{"formula": "orthorhombic thallium mercury chloride TlHgCl3", "sg": "Pnma", "xc": "HSEsol", "calculated VBM–CBM gap [eV]": 3.75, "observed": "band gap = 2.74 eV (single crystal, 292 K, optical absorption edge)"}
{"formula": "hexagonal cesium manganese bromide CsMnBr3", "sg": "P63/mmc", "xc": "PBE+U", "calculated VBM–CBM gap [eV]": 3.68}
{"formula": "tetragonal MnGeP2", "sg": "I-42d", "xc": "BLYP", "calculated VBM–CBM gap [eV]": 0.39}
{"formula": "galaxite (Al2MnO4)", "xc": "MS2", "calculated VBM–CBM gap [eV]": 2.65}
{"formula": "Cs3Nb2AsSe11", "sg": "Cc", "case": "on the r2SCAN+rVV10 structure", "xc": "G0W0@r2SCAN", "calculated VBM–CBM gap [eV]": 2.40}
{"formula": "CsPbI2Br", "sg": "Pnma", "case": "on the r2SCAN+rVV10 structure", "xc": "DD-RSH-CAM with spin-orbit coupling", "calculated VBM–CBM gap [eV]": 1.92}
{"formula": "orthorhombic MgCu2SiS4", "sg": "Pmn21", "xc": "rVV10", "calculated VBM–CBM gap [eV]": 1.44, "observed": "band gap = 3.2 eV (powder, UV/Vis/NIR diffuse reflectance)"}
{"formula": "tetragonal thallium lead telluride Tl4PbTe3", "sg": "I4/mcm", "case": "lattice parameters and atomic positions from r2SCAN+rVV10", "xc": "evGW0", "calculated VBM–CBM gap [eV]": 0.59, "observed": "band gap = 0.19 eV (tetragonal, single crystal, ellipsometry / UV-vis diffuse reflectance)"}
{"formula": "monoclinic BiTl2P2S7", "sg": "C2/c", "xc": "HSE06, corrected for spin-orbit coupling", "calculated VBM–CBM gap [eV]": 2.39}
{"formula": "Li2SiO3", "sg": "Cmc21", "xc": "HSE06+D3", "calculated VBM–CBM gap [eV]": 7.41}
{"formula": "demicheleite-(Br) (BiSBr)", "xc": "r2SCAN+D4", "calculated VBM–CBM gap [eV]": 2.32, "observed": "optical gap = 1.96 eV (optical absorption)"}
{"formula": "Sr2SnS3F2", "sg": "Pnma", "case": "on the r2SCAN structure", "xc": "HSE06", "calculated VBM–CBM gap [eV]": 3.21, "observed": "Sr2SnS3F2 (orthorhombic): band gap = 3.06 eV"}